DFT-LDA predicts that a N dopant on an O site (N_O) (site 2 of 9) in La₅LuO₉ (space group Cm, no. 8) (5.56% N doping) has a total spin moment per cell of 1 Bohr magnetons and a highest spin moment of any atom of 0.249 Bohr magnetons.

DFT (PBE) predicts that a neutral Cu vacancy (site 2 of 2) in Cu2ZnSnS4 (space group I-4) (32-atom cell, from the pure elements) (remark: doubtful: it includes the strain energy of another functional's geometry) has a formation energy of 0.54 eV.

DFT (PBEsol) gives LiYHfZr (space group P3m1) a ΔH_f of 0.18 eV per atom.

revTPSS predicts that a sheet of MgCd3I8 (remark: doubtful: it includes the strain energy of another functional's geometry) has a mixing enthalpy ΔH_mix with respect to CdI₂ and MgI₂ in the same 2D structure of 1.555 meV atom⁻¹.

r2SCAN meta-GGA predicts that a C dopant on a B site (C_B) in V₅B₂Si (space group I4/mcm, no. 140) (12.5% C doping) has a unit-cell edge length a of 5.742 Å, a cell parameter along the c axis of 10.69 Å, an average nearest-neighbor distance at the doped site of 1.880 Å and a per-atom volume change ΔV/V_0 of -0.739 %.

r²SCAN+rVV10 predicts that LiAg (space group P4/mmm, no. 123) (remark: doubtful) has a mean density of states in a window of roughly ±0.4 eV centred on E_F of 0.252 states/eV per atom.

r²SCAN+SOC gives the (112̄0) surface plane of hcp rhenium (t_film = 8.3 Å) a mean density of states in a window of roughly ±0.2 eV centred on E_F of 0.736 states/eV per atom.

DFT (PBE) predicts that a (101̄0)-oriented slab of AuCuSn₂ (~8 Å thick) has a work function Φ of 4.20 eV.

DFT (PBE) gives the (0001) surface plane of α-scandium (t_film = 20.6 Å) a theoretical band gap of 0.00 eV. Measurements on bulk Sc (P63/mmc) find a band gap of 0 eV (a metal, no gap).

DFT (PBEsol) predicts that the (110) surface plane of ZrSnS₄ (space group Imma, no. 74) (t_film = 7.7 Å) has an average nearest-neighbor distance of 2.442 Å, a height difference between the highest and lowest nuclei in the film of 5.974 Å and a minimum nearest-neighbour distance of 2.398 Å.

HSE06@PBE gives a sheet of BiSbTe3 (space group P2/m) (2 layers) an electron affinity χ of 4.17 eV.

DFT-LDA gives the (110) surface of K2Se3 (space group Cmc21) (17.9 Å film) a VBM depth below vacuum of 4.44 eV.